DFT results

SnGeO4 (Cmmm), +3% biaxial strain in the (001) plane | DFT (PBEsol) | theoretical smallest direct gap 0.665 eV
Ba<sub>2</sub>ZrSnO<sub>6</sub> (P4/mmm, no. 123) | DD-r2SCANH | theoretical band gap 4.87 eV; vs expt.: BaZr0.5Sn0.5O3 (alloy, Pm-3m): band gap 4.2 eV (UV-vis diffuse reflectance at room temperature)
FeCu<sub>3</sub> (P4/mmm, no. 123) | PET-OMat-S (machine-learned potential) (remark: doubtful) | shear modulus (Hill average) 40.11 GPa | Young's modulus (Hill average) 109.2 GPa | Poisson's ratio (Hill average) 0.361
ordered Hf<sub>0.2</sub>Zr<sub>0.8</sub>S<sub>0.6</sub>Se<sub>1.4</sub> (P3m1, no. 156) | PET-OMat-S+D3(BJ) (machine-learned potential) | shear modulus (Hill average) 27.84 GPa | Young's modulus (Hill average) 68.22 GPa | elastic constant C11 119.8 GPa | elastic constant C12 28.46 GPa | elastic constant C13 14.26 GPa | elastic constant C33 52.55 GPa
AgNCO (Cmcm, no. 63), -2% isotropic strain within the (100) plane | r2SCAN+D3(BJ) (remark: without LO-TO splitting) | highest zone-center phonon 2181 cm⁻¹
Cd4ZnTe5 (I-4m2) | Stillinger-Weber (force field) (remark: without LO-TO splitting) | highest zone-center phonon 257 cm⁻¹
ordered Ga<sub>0.5</sub>Al<sub>0.5</sub>Bi (I-42d, no. 122) | PET-OMat-S (machine-learned potential) (remark: without LO-TO splitting) | highest zone-center phonon 269 cm⁻¹
SnTiSe<sub>2</sub>Te<sub>2</sub> (P2/m, no. 10) | r2SCAN+rVV10 | theoretical band gap 0.00 eV
AuCu (Pmma, no. 51) | DFT-LDA (remark: doubtful: it includes the strain energy of another functional's geometry) | formation energy -0.04 eV per atom; vs expt.: AuCu (P4/mmm): formation enthalpy -17.99 kJ/mol (320 K, liquid tin solution calorimetry)
ordered BaS<sub>0.25</sub>Se<sub>0.75</sub> (Pmmm, no. 47) | DFT (r2SCAN) | lattice constant a 4.658 Å | lattice constant b 6.597 Å | lattice constant c 9.325 Å | density 4.742 g/cm³ | mean distance to the nearest neighbour 3.275 Å | mean distance from Ba to its 6 nearest neighbours 3.297 Å
Zr<sub>2</sub>Ti<sub>2</sub>Ru (R-3m, no. 166) | hybrid DFT (HSE06) | theoretical band gap 0.00 eV
ordered Cs<sub>0.5</sub>Rb<sub>0.5</sub>InI<sub>3</sub> (Cm, no. 8) | PET-OMAD-S+D3(BJ) (machine-learned potential) | volume 43.8 Å³ per atom